{"compound": "In2AlP3", "space_group": "P3m1", "method": "PBEsol", "second-order elastic constant C33 [GPa]": 137.9, "second-order elastic constant C44 [GPa]": 31.39, "Poisson's ratio from the Hill-averaged bulk and shear moduli": 0.287, "empirically estimated Vickers hardness [GPa]": 5.407, "longitudinal acoustic velocity (polycrystalline average) [km s⁻¹]": 5.418, "aggregate shear-wave velocity V_S [km s⁻¹]": 2.959}
{"compound": "yttrium aluminum oxide (YAlO3)", "space_group": "R32, #155", "method": "PBEsol", "second-order elastic constant C33 [GPa]": 229.9, "second-order elastic constant C44 [GPa]": 75.82, "Poisson's ratio from the Hill-averaged bulk and shear moduli": 0.312, "longitudinal acoustic velocity (polycrystalline average) [km s⁻¹]": 7.724, "aggregate shear-wave velocity V_S [km s⁻¹]": 4.038, "Debye temperature derived from elastic moduli [K]": 599.1, "observed": "YAlO3 (Pnma): longitudinal speed of sound = 8.13 km/s (at room temperature, from the elastic moduli and density); YAlO3 (perovskite structure, Pnma): transverse speed of sound = 4.57 km/s (polycrystal)"}
{"compound": "WC-type NbN", "method": "PBE", "second-order elastic constant C33 [GPa]": 762.2, "second-order elastic constant C44 [GPa]": 213.9}
{"compound": "palladium calcium selenide (Pd5CaSe)", "space_group": "P4/mmm, #123", "method": "PBEsol", "second-order elastic constant C33 [GPa]": 188.9, "second-order elastic constant C44 [GPa]": 45.96, "Poisson's ratio from the Hill-averaged bulk and shear moduli": 0.348, "longitudinal acoustic velocity (polycrystalline average) [km s⁻¹]": 4.508, "aggregate shear-wave velocity V_S [km s⁻¹]": 2.177, "Debye temperature derived from elastic moduli [K]": 285.7}
{"compound": "Ge7C", "space_group": "P3m1, #156", "method": "PBEsol", "second-order elastic constant C33 [GPa]": 189.0, "second-order elastic constant C44 [GPa]": 45.25}
{"compound": "InPS4", "space_group": "I-4, #82", "method": "PBE", "second-order elastic constant C33 [GPa]": 28.26, "second-order elastic constant C44 [GPa]": 15.28, "Poisson's ratio from the Hill-averaged bulk and shear moduli": 0.228, "longitudinal acoustic velocity (polycrystalline average) [km s⁻¹]": 3.256, "aggregate shear-wave velocity V_S [km s⁻¹]": 1.934, "Debye temperature derived from elastic moduli [K]": 214.7, "observed": "C33 = 40.7 GPa (Brillouin scattering), C44 = 22.8 GPa (Brillouin scattering)"}
{"compound": "Cs2Sc2SO3", "space_group": "R-3m, #166", "method": "LDA", "second-order elastic constant C33 [GPa]": 77.81, "second-order elastic constant C44 [GPa]": 9.73, "Poisson's ratio from the Hill-averaged bulk and shear moduli": 0.399, "longitudinal acoustic velocity (polycrystalline average) [km s⁻¹]": 4.510, "aggregate shear-wave velocity V_S [km s⁻¹]": 1.851, "Debye temperature derived from elastic moduli [K]": 211.3}
{"compound": "scandium indium nitride (Sc2InN3)", "space_group": "P-3m1, #164", "method": "PBE", "second-order elastic constant C33 [GPa]": 364.6, "second-order elastic constant C44 [GPa]": 92.05, "Poisson's ratio from the Hill-averaged bulk and shear moduli": 0.244, "longitudinal acoustic velocity (polycrystalline average) [km s⁻¹]": 7.727, "aggregate shear-wave velocity V_S [km s⁻¹]": 4.494, "Debye temperature derived from elastic moduli [K]": 647.7}
{"compound": "Mg4STe3", "space_group": "P-4m2, #115", "method": "PBE", "second-order elastic constant C33 [GPa]": 44.10, "second-order elastic constant C44 [GPa]": 18.59, "Poisson's ratio from the Hill-averaged bulk and shear moduli": 0.341, "longitudinal acoustic velocity (polycrystalline average) [km s⁻¹]": 4.060, "aggregate shear-wave velocity V_S [km s⁻¹]": 1.995, "Debye temperature derived from elastic moduli [K]": 212.0}
{"compound": "yttrium lutetium oxide (YLuO3)", "space_group": "P3m1, #156", "method": "PBEsol", "second-order elastic constant C33 [GPa]": 192.2, "second-order elastic constant C44 [GPa]": 91.64, "Poisson's ratio from the Hill-averaged bulk and shear moduli": 0.358, "longitudinal acoustic velocity (polycrystalline average) [km s⁻¹]": 5.270, "aggregate shear-wave velocity V_S [km s⁻¹]": 2.480, "Debye temperature derived from elastic moduli [K]": 356.0}
{"compound": "ilmenite-type MgGeO3", "space_group": "R-3", "method": "PBE", "second-order elastic constant C33 [GPa]": 275.8, "second-order elastic constant C44 [GPa]": 76.04, "Poisson's ratio from the Hill-averaged bulk and shear moduli": 0.263, "longitudinal acoustic velocity (polycrystalline average) [km s⁻¹]": 7.753, "aggregate shear-wave velocity V_S [km s⁻¹]": 4.397, "Debye temperature derived from elastic moduli [K]": 673.5, "observed": "longitudinal speed of sound = 7.97 km/s (ilmenite structure, polycrystal), transverse speed of sound = 4.21 km/s (ilmenite structure, polycrystal)"}
{"compound": "HfB2", "space_group": "P6/mmm", "system": "on the lattice of AlB2", "method": "r2SCAN", "second-order elastic constant C33 [GPa]": 773.2, "second-order elastic constant C44 [GPa]": 436.2, "Poisson's ratio from the Hill-averaged bulk and shear moduli": 0.181, "longitudinal acoustic velocity (polycrystalline average) [km s⁻¹]": 8.563, "aggregate shear-wave velocity V_S [km s⁻¹]": 5.346, "Debye temperature derived from elastic moduli [K]": 861.5, "observed": "unstrained HfB2 (P6/mmm): Poisson's ratio = 0.12 (polycrystal), Debye temperature = 550 K"}
{"compound": "Pb3SeTe2", "space_group": "P-6m2", "system": "on the lattice of Ca3SeTe2", "method": "PBEsol", "second-order elastic constant C33 [GPa]": 106.1, "second-order elastic constant C44 [GPa]": 45.61}
{"compound": "tantalum molybdenum selenide (TaMoSe4)", "space_group": "P-6m2, #187", "method": "rev-vdW-DF2", "second-order elastic constant C33 [GPa]": 41.42, "second-order elastic constant C44 [GPa]": 11.80, "Poisson's ratio from the Hill-averaged bulk and shear moduli": 0.257}
{"compound": "cadmium sulfide (CdS)", "space_group": "P6_3mc, #186", "method": "PBE", "second-order elastic constant C33 [GPa]": 87.21, "second-order elastic constant C44 [GPa]": 15.10, "Poisson's ratio from the Hill-averaged bulk and shear moduli": 0.352, "longitudinal acoustic velocity (polycrystalline average) [km s⁻¹]": 4.080, "aggregate shear-wave velocity V_S [km s⁻¹]": 1.948, "Debye temperature derived from elastic moduli [K]": 220.1, "observed": "CdS (hexagonal, P63mc): Poisson's ratio = 0.38 (293 K, polycrystal average from single-crystal data); CdS (hexagonal, class 6mm, P63mc): transverse speed of sound = 1800 m/s (piezoelectrically stiffened shear mode v4D); CdS (hexagonal, point group 6mm, P63mc): longitudinal speed of sound = 4500 m/s (single crystal, extensional mode); CdS (wurtzite, P63mc): Debye temperature = 220 K"}
{"compound": "zirconium oxide (ZrO2)", "space_group": "P4_2/nmc, #137", "method": "PBEsol", "second-order elastic constant C33 [GPa]": 311.5, "second-order elastic constant C44 [GPa]": 34.17, "Poisson's ratio from the Hill-averaged bulk and shear moduli": 0.322, "longitudinal acoustic velocity (polycrystalline average) [km s⁻¹]": 6.905, "aggregate shear-wave velocity V_S [km s⁻¹]": 3.536, "Debye temperature derived from elastic moduli [K]": 528.7, "observed": "Poisson's ratio = 0.31 (tetragonal, TZP ceramic); ZrO2 (phase not stated): longitudinal speed of sound = 7.02 km/s (ceramic, sample density 5.70 g/cm3), transverse speed of sound = 3.66 km/s (ceramic, sample density 5.70 g/cm3)"}
{"compound": "AlIn2N3", "space_group": "P-3m1", "method": "PBE", "second-order elastic constant C33 [GPa]": 395.6, "second-order elastic constant C44 [GPa]": 100.8, "Poisson's ratio from the Hill-averaged bulk and shear moduli": 0.260, "longitudinal acoustic velocity (polycrystalline average) [km s⁻¹]": 6.712, "aggregate shear-wave velocity V_S [km s⁻¹]": 3.820, "Debye temperature derived from elastic moduli [K]": 560.3}
{"compound": "Zn2SeTe", "space_group": "P3m1, #156", "method": "PBEsol", "second-order elastic constant C33 [GPa]": 110.6, "second-order elastic constant C44 [GPa]": 20.86, "Poisson's ratio from the Hill-averaged bulk and shear moduli": 0.305, "longitudinal acoustic velocity (polycrystalline average) [km s⁻¹]": 4.014, "aggregate shear-wave velocity V_S [km s⁻¹]": 2.126, "Debye temperature derived from elastic moduli [K]": 241.4}
{"compound": "ilmenite-type KSbO3", "method": "LDA", "second-order elastic constant C33 [GPa]": 101.1, "second-order elastic constant C44 [GPa]": 27.37, "Poisson's ratio from the Hill-averaged bulk and shear moduli": 0.300, "longitudinal acoustic velocity (polycrystalline average) [km s⁻¹]": 5.290, "aggregate shear-wave velocity V_S [km s⁻¹]": 2.826, "Debye temperature derived from elastic moduli [K]": 380.5}
{"compound": "Cd2SeTe", "space_group": "P3m1, #156", "method": "AM05", "second-order elastic constant C33 [GPa]": 75.86, "second-order elastic constant C44 [GPa]": 12.44, "Poisson's ratio from the Hill-averaged bulk and shear moduli": 0.367, "longitudinal acoustic velocity (polycrystalline average) [km s⁻¹]": 3.342, "aggregate shear-wave velocity V_S [km s⁻¹]": 1.533, "Debye temperature derived from elastic moduli [K]": 163.5}
{"compound": "scandium indium oxide (ScIn3O6)", "space_group": "R3, #146", "method": "PBE", "second-order elastic constant C33 [GPa]": 199.8, "second-order elastic constant C44 [GPa]": 59.41, "Poisson's ratio from the Hill-averaged bulk and shear moduli": 0.320, "longitudinal acoustic velocity (polycrystalline average) [km s⁻¹]": 6.174, "aggregate shear-wave velocity V_S [km s⁻¹]": 3.178, "Debye temperature derived from elastic moduli [K]": 449.2}
{"compound": "α-Ti", "space_group": "P6_3/mmc, #194", "method": "PBE", "second-order elastic constant C33 [GPa]": 187.1, "second-order elastic constant C44 [GPa]": 43.31, "observed": "C33 = 180.7 GPa (single crystal), C44 = 46.7 GPa (hcp, single crystal, 298 K)"}
{"compound": "MgGeNSb", "space_group": "P3m1, #156", "method": "PBE", "second-order elastic constant C33 [GPa]": 89.17, "second-order elastic constant C44 [GPa]": 9.66, "Poisson's ratio from the Hill-averaged bulk and shear moduli": 0.302}
{"compound": "sodium sulfide (Na2S)", "space_group": "P6_3/mmc, #194", "method": "r2SCAN", "second-order elastic constant C33 [GPa]": 34.88, "second-order elastic constant C44 [GPa]": 21.42}